Computed values

- Zr3Ni3Sb4 [I-43d, no. 220], external pressure of 7.5 GPa: r2SCAN (remark: without LO-TO splitting) top optical phonon 297 cm-1
- Zn3S2Se [P-3m1, no. 164]: PET-OMat-S (machine-learned potential) volume 17.6 Å³/atom
- Al4PAsSb2 [P3m1]: PBEsol (remark: doubtful: the gap is so narrow that the bands may be inverted) hole mass (harmonic mean over directions) 0.258 m_e
- PdSn4 [Ccce, no. 68], -0.75% equibiaxial strain in (100): PET-OMat-S (machine-learned potential) volume 24.7 Å³/atom; vs experiment: unstrained PdSn4 (Ccce): volume = 23.55 Å³/atom (diffraction)
- Ga2AlN3 [C2/c]: MACE-MPA-0 (machine-learned potential) volume 9.3 Å³/atom
- wurtzite BeTe: PBE lowest optical phonon at the zone centre (negative if imaginary) 67.81 cm⁻¹, mean electronic relative permittivity 7.361; vs experiment: BeTe (F-43m): electronic permittivity = 6.9
- GaAl2N3 [Immm, no. 71]: GW (G0W0 from PBE) calculated band gap 3.82 eV; vs experiment: GaAl2N3 (alloy, P63mc): band gap = 4.87 eV (film, optical transmittance and reflectance)
- PdPtNi2Si4 [Pm]: r2SCAN density of states within about 0.2 eV of the Fermi level 0.248 states/eV per atom
- Ag4AsBr [R-3m, no. 166]: PBEsol density of states within about 0.2 eV of the Fermi level 0.171 states/eV per atom
- TiSnS2Se2 [C2/m, no. 12], +2% [010] uniaxial strain: PBE+D3(BJ) density of states within about 0.2 eV of the Fermi level 0.272 states/eV per atom, energy relative to the unstrained cell 2.332 meV/atom, uniaxial stress, positive in tension 1.756 GPa
- Pd [Fm-3m]: PBE volume 15.5 Å³/atom; vs experiment: volume = 14.75 Å³/atom (diffraction)
- SnSi5Ge6 [Pm, no. 6], +1.6% [100] uniaxial strain: GFN1-xTB (tight binding) (remark: doubtful: the gap is so narrow that the bands may be inverted) mean electron mass 0.31 m_e